Simulation summary

r2SCAN predicts that Zn incorporated on the B sublattice (site 2 of 2) in B4 O7 Sr1 in Pmn21 (1/16 substitution) (remark: doubtful: the cell isn't fully relaxed) has a calculated maximum gap around the Fermi energy of 6.862 eV and a calculated occupied-unoccupied gap of 0.320 eV. Experimentally, undoped B4 O7 Sr1 (orthorhombic Pmn21) has an optical gap of 10.33 eV (optical absorption edge). HSE06 gives Fe incorporated on the Si sublattice in O2 Si1 in P6322 (1/12 substitution) (remark: doubtful) a calculated maximum gap around the Fermi energy of 2.877 eV. When undoped O2 Si1 (phase not stated) is measured, the band gap is 9.0 eV (300 K). HSE06 gives Al1 As3 B1 Ga1 in Imm2 a calculated maximum gap around the Fermi energy of 1.570 eV and a calculated occupied-unoccupied gap of 1.570 eV. r2SCAN gives a sheet of BSe a calculated maximum gap around the Fermi energy of 3.243 eV and a calculated occupied-unoccupied gap of 3.243 eV. HSE06 gives Sb incorporated on the Se sublattice (site 1 of 4) in In2 Se6 Zn3 in R3 (1/18 substitution) a calculated maximum gap around the Fermi energy of 1.225 eV and a calculated occupied-unoccupied gap of 0.000 eV. optB88-vdW gives B substituting for C in CN in Pnnm (1 in 16) a calculated maximum gap around the Fermi energy of 3.477 eV and a calculated occupied-unoccupied gap of 0.000 eV. LDA gives neutral H in an interstitial position in Cd1 Mg2 O4 Zn1 in Cm (supercell of 32 atoms) a calculated maximum gap around the Fermi energy of 0.798 eV and a calculated occupied-unoccupied gap of 0.000 eV. HSE06 gives Al4 O7 V1 in Cmcm a calculated maximum gap around the Fermi energy of 2.321 eV, a calculated occupied-unoccupied gap of 2.321 eV and a largest local magnetic moment (spin contribution) of 2.434 μB. PBE0 predicts that Ba2ZnN2 in I4/mmm has a calculated maximum gap around the Fermi energy of 1.995 eV and a calculated occupied-unoccupied gap of 1.995 eV. GW (G0W0@r2SCAN) gives Sn2Pt2S5Se3 in Pm a calculated maximum gap around the Fermi energy of 1.430 eV and a calculated occupied-unoccupied gap of 1.430 eV. r2SCAN+rVV10 predicts that a neutral missing Al atom (site 5 of 6) in Al6 B1 P7 in R3m (supercell of 56 atoms) (remark: doubtful: the moment doesn't fit the electron count, so bands are partly filled on this k-mesh) has a calculated maximum gap around the Fermi energy of 0.605 eV and a calculated occupied-unoccupied gap of 0.000 eV. HSE06 gives As incorporated on the Se sublattice (next to 4 Zn) in Cd2 S1 Se3 Zn2 in R3m (1/12 substitution) a calculated maximum gap around the Fermi energy of 1.461 eV and a calculated occupied-unoccupied gap of 0.000 eV.